- F1 Hg1 [I4/mmm], at 2 GPa: HSE06+D3 (remark: without LO-TO splitting) highest optical phonon frequency at Γ 348 1/cm
- Ba2Ga3Si [P6/mmm], -3% biaxial strain in the (11-20) plane: HSE06 (remark: without LO-TO splitting) highest optical phonon frequency at Γ 345 1/cm
- O1 Si1 Ti2 [R3m]: HSE12 (remark: without LO-TO splitting) highest optical phonon frequency at Γ 526 1/cm
- ZrSi2 [Cmcm], at 6 GPa: PET-OMat-S (machine-learned potential) (remark: without LO-TO splitting) highest optical phonon frequency at Γ 446 1/cm
- rock-salt AlN, -3% biaxial strain in the (110) plane: r2SCAN (remark: without LO-TO splitting) highest optical phonon frequency at Γ 602 1/cm; vs experiment: AlN (F-43m): highest zone-centre phonon 646 cm⁻¹ (film, infrared spectroscopic ellipsometry)
- Ba3 O9 Sr1 Ta2 [P-3m1]: HSE06 (remark: without LO-TO splitting) highest optical phonon frequency at Γ 850 1/cm
- H3 Na2 Rb1 [Immm], +0.75% uniaxial strain along [001]: LDA (remark: without LO-TO splitting) highest optical phonon frequency at Γ 918 1/cm
- C2 P1 S1 Ti4 [P-6m2]: SevenNet-l3i5 (machine-learned potential) (remark: without LO-TO splitting) highest optical phonon frequency at Γ 590 1/cm